Calculated properties

Q: What does AM05 give for a neutral Sn monovacancy (V_Sn) (6-fold site) in rhombohedral ordered SnGe1.5Si0.5N4 [R3m] (28-atom cell)?
A: The net spin magnetic moment per cell is 3.997 μ_B and the largest local magnetic moment (spin contribution) is 0.424 μ_B.

Q: What does r2SCAN give for neutral antisite Bi on the Mg sublattice (Bi_Mg) (site 2 of 2) in rhombohedral Mg2RhBiO6 [R3] (40-atom cell)?
A: The mean radial displacement of the defect's first coordination shell (positive outward) is 0.123 Å and the maximum change in position of a host atom is 0.278 Å.

Task: estimate the HSE06 result for neutral antisite Pd on the Al sublattice (Pd_Al) in trigonal Zr3Co2PdAl3 [P31m] (27-atom cell, from the pure elements) (remark: doubtful: it includes the strain energy of another functional's geometry).
Answer: E_f 0.49 eV

Q: What does HSE06 give for SrCaZnAs2 [Cmc21]?
A: The calculated bandgap energy is 1.40 eV.

Q: What does LAK give for the (110) sphalerite ZnTe surface (17.1 Å film)?
A: The ionization potential (IP) is 5.35 eV.
Experiment gives it an ionisation energy of 5.76 eV ((110) face).

Task: estimate the PBEsol result for a Hf-for-Y substitution (Hf_Y) (next to 12 Y) in hexagonal CaY3 [P-6m2] (1 in 27).
Answer: DOS within ~0.4 eV of EF 1.603 states/eV per atom

Task: estimate the HSE06 result for tetragonal Ca3PClBr2 [P4/mmm].
Answer: elastic stiffness constant C44 19.93 GPa, isotropic Poisson ratio (VRH) 0.227, polycrystalline longitudinal elastic wave velocity vl 5.079 km s⁻¹, transverse wave speed cT in a polycrystalline solid 3.017 km s⁻¹ and Debye temperature derived from elastic moduli 326.6 K

Task: estimate the PBEsol result for monoclinic LaTiO3 [C2/m].
Answer: DOS within ~0.2 eV of EF 0.259 states/eV per atom

Q: What does PBEsol give for the (110) cubic CoPtZn2 surface [Fm-3m] (10.4 Å film) (remark: doubtful)?
A: The surface energy γ is 1.80 J m⁻².

Task: estimate the HSE06 result for monoclinic Na2In2SiS6 [Cc].
Answer: calculated widest DOS gap near the Fermi level EF 3.485 eV and calculated occupied-unoccupied gap 3.485 eV
Experimentally, it has a band gap of 3.27 eV (monoclinic).

Q: What does HSE06 give for monoclinic Hg2Zn4S2Te3Se [Cm]?
A: The calculated bandgap energy is 0.59 eV.

Q: What does HSE06 give for the (11-20) trigonal MgPb2SSe2 surface [P3m1] (6.1 Å film)?
A: The calculated Eg (direct) is 1.539 eV.

Q: What does HSE06 give for a Bi-for-La substitution (Bi_La) in monoclinic LaSbO4 [C2/c] (1 in 8)?
A: The calculated widest DOS gap near the Fermi level EF is 4.081 eV and the calculated occupied-unoccupied gap is 4.081 eV.

Task: estimate the vdW-DF-C09 result for a 2D slab of monoclinic ordered Hf0.75Ti0.25S0.5Se1.5 [C2] (2 layers).
Answer: calculated Eg (direct) 0.246 eV

Task: estimate the r2SCAN result for the (0001) rhombohedral Ni6Ga8Al surface [R-3] (9.7 Å film).
Answer: ⟨dNN⟩ 2.400 Å, slab thickness d between the centres of the outermost atoms 8.134 Å and shortest interatomic distance d_min 2.395 Å

Q: What does LDA give for Ta2Nb2Cr3 [P3m1] (remark: doubtful: it includes the strain energy of another functional's geometry)?
A: The heat of formation is 0.03 eV atom⁻¹.

Task: estimate the LDA result for an Ir-for-Ca substitution (Ir_Ca) in scheelite-type CaMoO4 (1 in 8) (remark: doubtful: it includes the strain energy of another functional's geometry).
Answer: energy of substitution 11.16 eV

Task: estimate the DD-r2SCANH result for neutral interstitial At (At_i) in hexagonal Tl3OAt [P6_3/mmc] (30-atom cell) (remark: doubtful).
Answer: calculated widest DOS gap near the Fermi level EF 0.971 eV

Q: What does r2SCAN give for a Te-for-Ta substitution (Te_Ta) in M'-type GdTaO4 (1 in 4)?
A: The energy of substitution is 8.14 eV.

Task: estimate the MS-B86bl result for a (001)-cut slab of WAl (about 11 Å thick, with Ga for the outermost Al).
Answer: calculated bandgap energy 0.00 eV

Task: estimate the PBEsol result for a neutral C monovacancy (V_C) (site 3 of 4) in monoclinic ZrTa5C6 [P2/m] (24-atom cell).
Answer: DOS within ~0.4 eV of EF 0.328 states/eV per atom

Task: estimate the r2SCAN+rVV10 result for a neutral Ni vacancy in Li3SbNi2O6 [C2/m] (36-atom cell).
Answer: net spin magnetic moment per cell 8 μ_B and largest local magnetic moment (spin contribution) 1.638 μ_B

Q: What does r2SCAN give for a Ta-for-Hf substitution (Ta_Hf) in tetragonal Hf4InSn [P4/mcc] (1 in 16)?
A: The energy of substitution is 0.66 eV.

Q: What does HSE06 give for the (010) monoclinic Ca2PtAu surface [P2_1/m] (6.6 Å film)?
A: The calculated bandgap energy is 0.00 eV.

Q: What does r2SCAN give for monoclinic Pb5HgTe6 [C2/m]?
A: The heat of formation is -0.41 eV atom⁻¹.

Q: What does PBEsol give for L12 TiCo3 [Pm-3m] (remark: doubtful: the k-mesh, or the interpolation on it, may be too coarse)?
A: The DOS within ~0.4 eV of EF is 1.244 states/eV per atom, the DOS spin polarization near EF is -42.84 % and the largest local magnetic moment (spin contribution) is 0.948 μ_B.

Q: What does PBEsol give for the (11-20) rhombohedral ordered In0.4Al0.6P surface [R3m] (6.0 Å film)?
A: The CBM depth below vacuum is 5.00 eV.

Q: What does BLYP give for 5H-CaAlSi?
A: The DOS within ~0.4 eV of EF is 0.361 states/eV per atom.

Task: estimate the LDA result for a C-for-Si substitution (C_Si) in B20 NiSi (1 in 16).
Answer: DOS within ~0.4 eV of EF 0.334 states/eV per atom

Q: What does PBEsol give for the (110) surface of YScN2 [I41/amd] (6.6 Å film)?
A: The calculated Eg (direct) is 1.158 eV.

Task: estimate the HSEsol result for a Ti-for-As substitution (Ti_As) in a sheet of InAsS3 (1 in 4).
Answer: calculated occupied-unoccupied gap 1.510 eV, net spin magnetic moment per cell 1 μ_B and largest local magnetic moment (spin contribution) 0.807 μ_B

Task: estimate the PBEsol result for a neutral H interstitial defect (H_i) in rhombohedral Y8Si3Te3Se [R-3m] (30-atom cell, from the pure elements).
Answer: E_f -0.66 eV